Compound	Space group	System	Method	Calculated band gap [eV]	expt.
ZrSSe	-	sheet	HSE06@PBE	1.7	-
NbMo2N3	P6_3/mmc	-	LDA	0.0	-
La2LuTaO7	Cmmm	-	PBEsol	2.9	-
cubic PbHfO3	Pm-3m	relaxed from Pm-3m	HSEsol	3.4	PbHfO3 (perovskite, Pbam): band gap 3.4 eV (optical measurement)
vacancy-ordered double perovskite Cs2TeCl6	Fm-3m	-	HSE06@PBE	3.5	optical gap 3.15 eV (powder, 300 K, UV-vis absorption)
Ba2CuTeSe6	I4/m	1.5 GPa	LDA	0.0	-
Pb2SSe	P4/nmm	ε_biax = +0.75% in the (001) plane	r2SCAN	0.7	unstrained PbS0.5Se0.5 (alloy, Fm-3m): band gap 0.33 eV (300 K)
Ge5C7	P3m1	ε_biax = -1% in the (0001) plane	rVV10	0.0	-